Calculated properties

| formula | symmetry | functional | cell volume per atom [A^3/atom] | lab value |
|---|---|---|---|---|
| NaEuPO4 | P3m1 | r2SCAN+rVV10 | 12.6 | - |
| double perovskite Sr$_2$YbRuO$_6$ | - | r²SCAN | 13.4 | - |
| CdAlCl4 | R-3 | r2SCAN+D4 | 27.6 | - |
| monoclinic GeSbSe$_2$I | C2/m | optB86b-vdW | 28.5 | - |
| GdScTa2B6 | Pmc21 | r²SCAN | 11.4 | - |
| monoclinic Ga$_3$MoO$_6$ | Cm | r2SCAN+U | 11.2 | - |
| C49 zirconium disilicide | - | PBE | 16.8 | volume = 16.79 Å³/atom (diffraction) |
| trigonal Fe$_2$O$_3$ (iron(III) oxide) | P3m1 | r2SCAN+U | 11.1 | Fe2O3 (R-3c): volume = 10.06 Å³/atom (diffraction) |
| tetragonal CsClF$_2$ | I4/mcm | r²SCAN | 23.3 | - |
| rhombohedral ZrV$_2$O$_7$ (zirconium vanadate) | R-3 | r²SCAN | 19.4 | - |
| τ-V$_2$Co$_{21}$B$_6$ | - | r²SCAN | 9.6 | - |
| rhombohedral MnPtO$_3$ | R-3 | r2SCAN+U | 11.4 | - |
| 2H-cadmium(II) iodide | - | r2SCAN+rVV10 | 35.9 | CdI2 (P3m1): volume = 35.47 Å³/atom (diffraction) |
| V2H | C222 | r²SCAN | 9.7 | - |
| infinite-layer BaFeO$_2$ | - | r²SCAN | 15.6 | - |
| trigonal Mg$_2$Si (magnesium silicide) | P31m | PBE | 18.9 | Mg2Si (Fm-3m): volume = 21.34 Å³/atom (diffraction) |